Calculated properties

1. Al2O3 (R3m), under biaxial strain of +1.2% in the (10-10) plane: rMS-RPBEl volume 9.4 Å³/atom [experiment: unstrained Al2O3 (R-3c): volume = 8.47 Å³/atom (diffraction)]
2. Hg5MgSe4Te2 (P3m1), under biaxial strain of +1% in the (0001) plane: GGA-PBEsol lowest optical phonon at the zone centre (negative if imaginary) 14.96 cm⁻¹
3. Tl2Ga2AlSb5 (R3m): r²SCAN lattice constant a 4.496 Å, lattice constant c 55.26 Å, density 6.098 g/cm³, mean distance to the nearest neighbour 2.706 Å
4. HgLi2Cl4 (I-42m), at 0.5 gigapascals: GGA-PBEsol theoretical band gap 2.90 eV
5. BiInSnSe (P3m1): rev-vdW-DF2 formation energy -0.19 eV/atom
6. ZnCd2SeTe2 (Cmc21): GGA-PBEsol hole mass (harmonic mean over directions) 0.175 m_e, shear modulus (Hill average) 16.99 GPa, Young's modulus (Hill average) 45.54 GPa, Poisson's ratio (Hill average) 0.340, longitudinal speed of sound in a polycrystal 3.477 km/s, transverse speed of sound in a polycrystal 1.711 km/s
7. Zn2LiCsP2 (P-3m1): HSEsol theoretical band gap 1.68 eV
8. Zn4TiZr (F-43m): HSE12s density of states within about 0.2 eV of the Fermi level 0.283 states/eV per atom, spin polarisation near the Fermi level -3.62 %, largest spin moment on one atom 1.699 μB
9. HfPbO3 (P21/m): mBEEF volume 15.1 Å³/atom [experiment: HfPbO3 (Pbam): volume = 14.10 Å³/atom (100 K, diffraction)]
10. ZrTeHBr (R3m), on the lattice of ZrTeHI: r²SCAN+D3(BJ) (remark: without LO-TO splitting) highest zone-center phonon 934 cm-1
11. Cd3MgSe4 (Pmm2): GGA-PBEsol (remark: without LO-TO splitting) highest zone-center phonon 280 cm-1
12. HfZrS3Se (Pm), +2% uniaxial strain along [001]: PET-OMat-S+D3(BJ) (machine-learned potential) lowest optical phonon at the zone centre (negative if imaginary) 63.17 cm⁻¹
13. CrInCaF6 (P312): BLYP largest spin moment on one atom 2.794 μB
14. Zn3BeSSe3 (P3m1): PET-MAD-S 1.6 (machine-learned potential) lowest optical phonon at the zone centre (negative if imaginary) 47.68 cm⁻¹
15. Z-phase CrTaN, under biaxial strain of +1% in the (100) plane: rev-vdW-DF2 density of states within about 0.2 eV of the Fermi level 0.356 states/eV per atom, energy relative to the unstrained cell 3.530 meV/atom, mean in-plane stress, positive in tension 5.314 GPa
16. Ba2YO4 (I4/mmm): r²SCAN (remark: doubtful: two programs disagree under PBEsol) density of states within about 0.2 eV of the Fermi level 1.286 states/eV per atom
17. AgNb2 (I4/mmm): LDA density of states within about 0.2 eV of the Fermi level 0.737 states/eV per atom
18. MoWNb2 (Fm-3m): r²SCAN (remark: without LO-TO splitting) highest zone-center phonon 247 cm-1
19. Nb4ZnC2P (P-6m2): MACE-MPA-0 (machine-learned potential) formation energy -0.58 eV/atom
20. Mg2CdHgTe4 (Pm): LDA hole mass (harmonic mean over directions) 0.290 m_e
21. Cd2HgZn2Te5 (R3m): Stillinger-Weber (force field) lowest optical phonon at the zone centre (negative if imaginary) 25.78 cm⁻¹
22. Si (C2/m): GGA-PBEsol (remark: doubtful: the gap is so narrow that the bands may be crossed or inverted) theoretical smallest direct gap 0.397 eV [experiment: Si (phase not stated): smallest direct gap = 3.4 eV (4.2 K, at the Γ point)]
23. Lu2CuO4 (Cmce): LDA+SOC density of states within about 0.4 eV of the Fermi level 0.161 states/eV per atom
24. CuAl2-type In2Ag: r²SCAN lattice constant a 6.853 Å, lattice constant c 5.735 Å, density 8.323 g/cm³, mean distance to the nearest neighbour 2.930 Å, shortest distance from In to its first shell of neighbours 2.962 Å, longest distance from In to its first shell of neighbours 3.007 Å [experiment: a = 6.87, c = 5.6 Å (γ, CuAl2 type (C16))]